Simulation summary

With revTPSS, we obtain for Ba in Im-3m a G_iso of 5.96 GPa, an isotropic modulus of elasticity E of 14.5 GPa, an effective isotropic Poisson ratio of 0.219, a c11 of 11.9 GPa, a c12 of 7.0 GPa and a c13 of 7.0 GPa. Experiment gives it a shear modulus of 5 GPa, a Young's modulus of 12.4 GPa (bcc), a Poisson's ratio of 0.28 (bcc, polycrystal, derived from measured elastic moduli), a C11 of 12.6 GPa (single crystal) and a C12 of 8 GPa (single crystal). With HSE, we obtain for AlB2-type hafnium diboride in P6/mmm a G_iso of 263 GPa, an isotropic modulus of elasticity E of 591 GPa, an effective isotropic Poisson ratio of 0.123, a c11 of 639 GPa, a c12 of 62.8 GPa and a c13 of 120 GPa. Experiment gives it a shear modulus of 228 GPa, a Young's modulus of 500 GPa (AlB2 type) and a Poisson's ratio of 0.12 (AlB2 type). Calculations on chalcopyrite copper gallium selenide with SCAN yield a G_iso of 32.3 GPa, an isotropic modulus of elasticity E of 83.8 GPa, an effective isotropic Poisson ratio of 0.298, a c11 of 95.6 GPa, a c12 of 55.5 GPa and a c13 of 56.0 GPa. Calculations on chalcopyrite copper indium selenide with vdW-DF2 yield a G_iso of 17.7 GPa, an isotropic modulus of elasticity E of 46.7 GPa, an effective isotropic Poisson ratio of 0.316, a c11 of 56.0 GPa, a c12 of 35.3 GPa and a c13 of 35.1 GPa. In experiments on it, the shear modulus is 21.81 GPa (polycrystal, 295 K, from pulse-echo speeds of sound), the Young's modulus is 68.8 GPa (chalcopyrite, ultrasound) and the Poisson's ratio is 0.35 (polycrystal, 295 K, from pulse-echo speeds of sound). Calculations on Ni3Si in Pm-3m with rVV10 yield a G_iso of 101 GPa, an isotropic modulus of elasticity E of 262 GPa, an effective isotropic Poisson ratio of 0.293, a c11 of 305 GPa, a c12 of 164 GPa and a c13 of 164 GPa. In the lab, Ni3Si (Pm-3m) shows a Young's modulus of 139.3 GPa. With LAK, we obtain for rocksalt rubidium bromide a G_iso of 8.05 GPa, an isotropic modulus of elasticity E of 20.9 GPa, an effective isotropic Poisson ratio of 0.300, a c11 of 43.5 GPa, a c12 of 4.4 GPa and a c13 of 4.4 GPa. As measured, RbBr (Fm-3m) has a shear modulus of 6.46 GPa (NaCl structure, polycrystal, 298 K, Voigt-Reuss-Hill average of single-crystal constants, from single-crystal elastic constants), a Young's modulus of 16.71 GPa (NaCl structure, polycrystal, 298 K, Voigt-Reuss-Hill average of single-crystal constants, from single-crystal elastic constants), a Poisson's ratio of 0.267 (298.15 K), a C11 of 31.4 GPa (NaCl type, single crystal, 298 K) and a C12 of 4.8 GPa (NaCl type, single crystal, 298 K). With r²SCAN, we obtain for corundum-type titanium sesquioxide a G_iso of 97.3 GPa, an isotropic modulus of elasticity E of 256 GPa, an effective isotropic Poisson ratio of 0.315, a c11 of 358 GPa, a c12 of 158 GPa and a c44 of 112 GPa. In the lab, it shows a shear modulus of 94.5 GPa and a Poisson's ratio of 0.302 (α-Al2O3 type, 296 K, Hill average of single-crystal constants, ultrasonic pulse). With r²SCANh, we obtain for MgIn2S4 in Imma a G_iso of 30.2 GPa, an isotropic modulus of elasticity E of 80.2 GPa and an effective isotropic Poisson ratio of 0.327. Calculations on rocksalt magnesium sulphide in Fm-3m with MS2 yield a G_iso of 58.3 GPa, an isotropic modulus of elasticity E of 141 GPa, an effective isotropic Poisson ratio of 0.213, a c11 of 156 GPa, a c12 of 45.1 GPa and a c13 of 45.1 GPa. Calculations on LaCOB (Ca4LaO(BO3)3) in Cm with BLYP yield a G_iso of 38.2 GPa, an isotropic modulus of elasticity E of 100 GPa, an effective isotropic Poisson ratio of 0.311, a c11 of 146 GPa, a c12 of 56.1 GPa and a c13 of 67.5 GPa. With RPBE, we obtain for chromium germanium carbide MAX phase a G_iso of 84.3 GPa, an isotropic modulus of elasticity E of 216 GPa, an effective isotropic Poisson ratio of 0.282, a c11 of 266 GPa, a c12 of 120 GPa and a c13 of 104 GPa. Experimentally, it has a shear modulus of 80 GPa (ultrasound), a Young's modulus of 200 GPa (polycrystal) and a Poisson's ratio of 0.29 (211 MAX phase). With BEEF-vdW, we obtain for diaspore (aluminum oxide hydroxide) in Pnma a G_iso of 104 GPa, an isotropic modulus of elasticity E of 248 GPa, an effective isotropic Poisson ratio of 0.188, a c11 of 280 GPa, a c12 of 90.3 GPa and a c13 of 55.7 GPa. Experiment gives it a shear modulus of 117.2 GPa (by Brillouin spectroscopy, on a single crystal).